Calculated properties

In6P5Sb (P3m1)
functional: TPSS
cell volume per atom: 28 A^3/atom

CrW2 (C2/m, monoclinic)
functional: vdW-DF3-opt1
cell volume per atom: 14 A^3/atom

ScBiSe3 (P21/m)
functional: r2SCAN50
cell volume per atom: 29 A^3/atom

CaTl2GeSe4 (I-42m, tetragonal)
functional: GGA-PBEsol
cell volume per atom: 27 A^3/atom

TiAuZn2 (Fm-3m, cubic)
functional: WC
cell volume per atom: 15 A^3/atom

TiNbMn4 (F-43m)
functional: DFT-LDA
remark: doubtful
cell volume per atom: 12 A^3/atom

PbGe9 (Cm, monoclinic)
functional: GGA-PBEsol
cell volume per atom: 24 A^3/atom

Au (Fm-3m, cubic), biaxially strained by +3% in the (111) plane
functional: EAM (force field)
cell volume per atom: 17 A^3/atom
lab value: unstrained Au (Fm-3m): volume 16.96 Å³/atom (diffraction)

BaLaI5 (C2/c, monoclinic)
functional: HSE06 hybrid DFT
cell volume per atom: 41 A^3/atom

Ti2V3C4 (C2/m, monoclinic)
functional: PET-OMAD-S (machine-learned potential)
cell volume per atom: 10 A^3/atom

NaSrHgBi (F-43m, cubic)
functional: rev-vdW-DF2
cell volume per atom: 30 A^3/atom

FrCdICl2 (P4/mmm)
functional: HSE06 hybrid DFT
cell volume per atom: 34 A^3/atom

H4NF (P63mc, hexagonal), external pressure of 9 GPa
functional: HSE06 hybrid DFT
cell volume per atom: 8 A^3/atom
lab value: H4NF (P63mc) at ambient pressure: volume 10.17 Å³/atom (diffraction)

SrV2PdSe8 (P-3, trigonal)
functional: PET-MAD-S 1.6 (machine-learned potential)
cell volume per atom: 25 A^3/atom

CdHgZn2Te4 (P-4m2)
functional: GGA-PBEsol
cell volume per atom: 31 A^3/atom

AlBN2 (R3m, rhombohedral), external pressure of 4.5 GPa
functional: TM
cell volume per atom: 8 A^3/atom